DFT results

We ran MACE-MPA-0 (machine-learned potential) on SrPtPb6 (No. 123) and found that its average volume per atom is 32 A^3/atom.
We ran GGA-PBEsol on elpasolite Rb2KYF6 (No. 225) and found that its average volume per atom is 20 A^3/atom.
When Zn2In2GaGe (P1) is calculated with GGA-PBEsol, the average volume per atom is 19 A^3/atom.
We ran r²SCAN on Zn6Te5Se (C2/m) and found that its average volume per atom is 23 A^3/atom.
When LaScP2 (R-3m) is calculated with MACE-MPA-0 (machine-learned potential), the average volume per atom is 23 A^3/atom.
When Mg4La2NdPd4 (Immm) is calculated with GGA-PBEsol, the average volume per atom is 22 A^3/atom.
When K3Ag2AuAs2 (No. 12) (under biaxial strain of +1.2% in the (001) plane) is calculated with GGA-PBEsol, the average volume per atom is 27 A^3/atom.
We ran HSE on BaNiPdP4 (No. 119) (ε_[100] = -1%, uniaxial) and found that its average volume per atom is 19 A^3/atom.
When Cs2GaInI6 (No. 123) is calculated with r²SCAN, the average volume per atom is 43 A^3/atom.
We ran r²SCAN on Na6CdSn2 (C2/m) (-1% biaxial strain in the (100) plane) and found that its average volume per atom is 28 A^3/atom.
We ran r²SCAN on Ba3NbFe2S9 (No. 164) and found that its average volume per atom is 22 A^3/atom.
We ran GGA-PBEsol on Rb2CdGeSe4 (No. 82) and found that its average volume per atom is 31 A^3/atom.
When Ag4Ge (No. 125) is calculated with GGA-PBEsol (remark: doubtful: two programs disagree under PBEsol), the average volume per atom is 18 A^3/atom.
We ran GGA-PBEsol on AgZn5 (No. 65) and found that its average volume per atom is 14 A^3/atom.
When C2H3As (No. 36) is calculated with DFT-LDA (remark: doubtful: it relaxed to a cell whose proportions differ from the given one's by over 8%), the average volume per atom is 12 A^3/atom.
We ran GGA-PBEsol on MgLi2SiS4 (P1) and found that its average volume per atom is 21 A^3/atom.
We ran GGA-PBEsol on In5AlP3Sb3 (Amm2) (+0.8% uniaxial strain along [010]) and found that its average volume per atom is 24 A^3/atom.
When CrS (P63/mmc) (-1.2% biaxial strain in the (0001) plane) is calculated with GGA-PBEsol, the average volume per atom is 13 A^3/atom. Experiment gives unstrained CrS (P63/mmc) a volume of 14.81 Å³/atom (diffraction).
When Mg4SiGe3P2As6 (P1) (-1.5% uniaxial strain along [001]) is calculated with r²SCAN, the average volume per atom is 23 A^3/atom.
When Si3Bi4 (No. 215) (at 2 GPa) is calculated with r²SCAN, the average volume per atom is 30 A^3/atom.
When CSe2 (No. 136) is calculated with r2SCAN+D3(BJ), the average volume per atom is 31 A^3/atom.
When WPt4 (No. 87) (under biaxial strain of -1.2% in the (110) plane) is calculated with PET-OMAD-S (machine-learned potential), the average volume per atom is 15 A^3/atom.
We ran MS-B86bl on TaFe3 (Pm-3m) and found that its average volume per atom is 12 A^3/atom.
When Cs2HfF4Br2 (No. 12) is calculated with TM (remark: doubtful: it relaxed to a cell whose proportions differ from the given one's by over 8%), the average volume per atom is 26 A^3/atom.
When HfCo3B2 (No. 191) is calculated with OFR2, the average volume per atom is 10 A^3/atom. Experiment gives HfCo3B2 (P6/mmm) a volume of 10.27 Å³/atom (diffraction).
We ran PET-MAD-S 1.6 (machine-learned potential) on ordered Si0.5Ge0.5 (No. 187) and found that its average volume per atom is 21 A^3/atom.
When SnPb2O4 (No. 26) is calculated with r²SCAN, the average volume per atom is 18 A^3/atom.
When AgInSb (No. 160) is calculated with r²SCAN, the average volume per atom is 24 A^3/atom.
When CaYSe2 (No. 74) is calculated with PET-OMat-S (machine-learned potential), the average volume per atom is 25 A^3/atom.
When cotunnite-type SnCl2 (No. 62) (initially P21/c) is calculated with r2SCAN+rVV10, the average volume per atom is 26 A^3/atom. In the lab, it shows a volume of 26.49 Å³/atom (diffraction).
When CsAlSe2 (No. 15) is calculated with SevenNet-l3i5+D3(BJ) (machine-learned potential), the average volume per atom is 34 A^3/atom.
When V2CrSi6 (No. 21) (under biaxial strain of +1% in the (100) plane) is calculated with GGA-PBEsol, the average volume per atom is 12 A^3/atom.